According to SOGGA, BeZnGe$_{2}$As$_{4}$(100) surface (space group I$\bar{4}$) (film thickness 13.8 Å) (remark: doubtful: it includes the strain energy of another functional's geometry) has a surface energy of 1.02 J/m2. At the r²SCAN+rVV10 level, a Bi-for-Nb substitution (site 1 of 2) in HfTaNb$_{4}$N$_{6}$ (space group P$\bar{6}$m2) (x_Bi = 25%) shows a density of states within about 0.4 eV of the Fermi level of 0.255 states/eV per atom. At the EAM (force field) level, the (0001) surface of Co3Al4 (space group R-3m) (6.4 Å film) shows a surface energy of 1.98 J/m2. At the r2SCAN meta-GGA level, Ti substituting for Cd in Cu2CdGeTe4 (space group I-42m) (1 in 5) (remark: doubtful: the moment doesn't fit the electron count, so bands are partly filled on this k-mesh) shows a net spin moment of the cell of 1.25 μB and a largest spin moment on one atom of 1.119 μB. According to r2SCAN meta-GGA, D022 VAl$_{3}$ has a density of states within about 0.2 eV of the Fermi level of 0.209 states/eV per atom and a mean Fermi velocity of 2.051 10⁵ m/s. According to HSE06 hybrid DFT, CsRbInBr$_{5}$ (space group Pmmm) has a volume of 41.6 Å³/atom. According to PET-MAD-S 1.6 (machine-learned potential), Na$_{3}$Tl$_{2}$Br$_{5}$ (space group C2/m) (remark: without LO-TO splitting) has a highest zone-center phonon frequency of 198 cm-1. According to r2SCAN meta-GGA, the (110) surface of LaY2Cu (space group P4/mmm) (4.9 Å film) has a surface energy of 0.85 J/m2. According to HSE06 hybrid DFT, the (010) surface of PdNiSn4 (space group P21/c) (10.4 Å film) (remark: doubtful: it includes the strain energy of another functional's geometry) has a surface energy of 0.68 J/m2. At the DFT (PBEsol) level, TlNi$_{3}$O$_{6}$(010) surface (space group C2/m) (film thickness 8.4 Å) shows a largest spin moment on one atom of 0.621 μB. At the optB88-vdW level, TiSi$_{3}$C$_{4}$ (space group Cm) (remark: doubtful: it includes the strain energy of another functional's geometry) shows a formation energy of -0.18 eV/atom. At the HSE06 hybrid DFT level, Hf$_{3}$Zr$_{2}$Ti$_{2}$N$_{7}$(001) surface (space group C2/m) (film thickness 13.9 Å) (remark: doubtful: it includes the strain energy of another functional's geometry) shows a surface energy of 2.29 J/m2. According to DFT (PBEsol), the (100) surface of UIr2Si2 (space group P4/nmm) (8.1 Å film) (remark: not the ground state) has a density of states within about 0.2 eV of the Fermi level of 1.504 states/eV per atom, a spin polarisation near the Fermi level of 60.42 % and a largest spin moment on one atom of 1.695 μB. At the r²SCAN+D3(BJ) level, TiSTe (space group R$\bar{3}$m) shows a lattice constant a of 3.580 Å, a lattice constant c of 38.08 Å, a density of 4.892 g/cm³, a mean distance to the nearest neighbour of 2.526 Å and a mean spacing of the layers of 6.346 Å. At the SevenNet-l3i5 (machine-learned potential) level, LaNiRuGe$_{2}$ (space group I$\bar{4}$m2) shows a lowest optical phonon at the zone centre (negative if imaginary) of 83.98 cm⁻¹. At the DFT (PBEsol) level, Fe$_{3}$GaAl(10$\bar{1}$1) surface (space group R$\bar{3}$m) (film thickness 16.7 Å) shows a surface energy of 2.08 J/m2. According to r2SCAN meta-GGA, Ba$_{2}$CaWO$_{6}$ (space group C2/m) has a volume of 14.9 Å³/atom. In the lab, Ba2CaWO6 (I4/m) shows a volume of 14.81 Å³/atom (diffraction). According to HSE06 hybrid DFT, a nanosheet of PbAt$_{2}$ (space group P6$_{3}$mc) (2L) has a mean electron effective mass of 0.19 m_e. According to optB86b-vdW, the (100) surface of AcHO2 (space group P21) (4.2 Å film) has an ionization energy of 4.71 eV. According to r²SCAN+SOC, orthorhombic Np(001) surface (film thickness 3.5 Å) (remark: doubtful: it includes the strain energy of another functional's geometry) has a surface energy of 2.48 J/m2. According to DFT (PBEsol), Nb$_{2}$Si (space group I4/mcm) has a density of states within about 0.4 eV of the Fermi level of 0.710 states/eV per atom. At the r²SCAN+SOC level, USSe (space group Pnma) shows a net magnetic moment of 0.64 μB/atom. When it is measured, the net moment is 0.363 μB/atom (at 2 K, by SQUID magnetometry, on a single crystal). According to DFT (PBEsol), the (010) surface of Ti2TaAl3 (space group Cmmm) (11.9 Å film) has a density of states within about 0.2 eV of the Fermi level of 0.746 states/eV per atom. According to r2SCAN meta-GGA, the (110) surface of Zr2Ti2CrN5 (space group I4/mmm) (6.6 Å film) has a surface energy of 1.32 J/m2. According to DFT (PBEsol), Sc$_{3}$Pd$_{2}$Al$_{3}$Si(10$\bar{1}$0) surface (space group P$\bar{6}$2m) (film thickness 18.4 Å) has a calculated band gap of 0.00 eV. According to HISS, a Cu-for-Ni substitution in NiP$_{2}$ (space group Pnnm) (on 1 of 8 sublattice sites) has a density of states within about 0.4 eV of the Fermi level of 0.170 states/eV per atom. According to r2SCAN meta-GGA, PdNi$_{2}$Sn$_{4}$(10$\bar{1}$1) surface (space group R$\bar{3}$m) (film thickness 10.6 Å) has a mean distance to the nearest neighbour of 2.602 Å, a distance between the film's outermost nuclei of 9.183 Å and a shortest distance between two atoms of 2.551 Å. At the GW (G0W0 from r²SCAN) level, neutral In on the Ga site in ordered In$_{0.5}$Ga$_{0.5}$N (space group P$\bar{4}$m2) (cell size N$_{atoms}$ = 32) shows a calculated widest gap near the Fermi level of 1.017 eV and a calculated gap between filled and empty levels of 1.017 eV. When In0.5Ga0.5N (alloy, wurtzite, P63mc) is measured, the band gap is 1.75 eV (film, 295 K, optical absorption). At the r²SCAN+rVV10 level, Rb$_{3}$RhH$_{6}$(110) surface (space group Fm$\bar{3}$m) (film thickness 9.1 Å) (remark: doubtful: it includes the strain energy of another functional's geometry) shows a surface energy of 0.49 J/m2. According to optB86b-vdW, a (001) film of WAl (about 12 Å thick ({100} on the underlying cubic axes), with Si for the outermost Al) has a work function of 4.47 eV. At the DFT (PBEsol) level, Fe5PtPdNi3 (space group P4mm) shows a density of states within about 0.2 eV of the Fermi level of 0.694 states/eV per atom, a spin polarisation near the Fermi level of -49.31 %, a shear modulus (Hill average) of 103.1 GPa, a Young's modulus (Hill average) of 266.6 GPa, an elastic constant C11 of 406.4 GPa and an elastic constant C12 of 73.19 GPa. At the SOGGA level, neutral Au on the Al site in MnAu$_{2}$Al (space group P6$_{3}$/mmc) (cell size N$_{atoms}$ = 32) (remark: doubtful) shows a net spin moment of the cell of 34.25 μB.